First-principles data

Ba₂BiSbO₆ (#148); DFT-r2SCAN; mean atomic volume: 15.7 Å³/atom [experiment: volume = 15.66 Å³/atom (diffraction)]
Ni3PdSi8 (Pm-3m); PET-OMat-S (machine-learned potential); Voigt–Reuss–Hill shear modulus: 26.58 GPa; VRH-averaged elastic modulus E: 74.94 GPa; highest Γ-point phonon frequency of the simulation cell: 384.3 cm^-1; mixing energy relative to NiSi₂ and PdSi₂ in the Fm3̄m structure: 13.34 meV/atom; Poisson's ratio (Hill): 0.410; longitudinal wave speed cL in a polycrystal: 5.897 km s⁻¹